1. Gd3NCl6 (space group P-1): a calculation of Ce³⁺'s light (PBEsol ΔSCF and a learned potential's force constants) bandwidth of each component of the Ce³⁺ emission doublet at 300 K 268 meV
2. Ba2CdB6O12 (space group R-3): a calculation of Ce³⁺'s light (PBEsol ΔSCF and a learned potential's force constants) bandwidth of each component of the Ce³⁺ emission doublet at 300 K 217 meV
3. potassium calcium iodide (space group Cmcm, no. 63): a calculation of Ce³⁺'s light (r2SCAN+U ΔSCF and a learned potential's force constants) bandwidth of each component of the Ce³⁺ emission doublet at 300 K 122 meV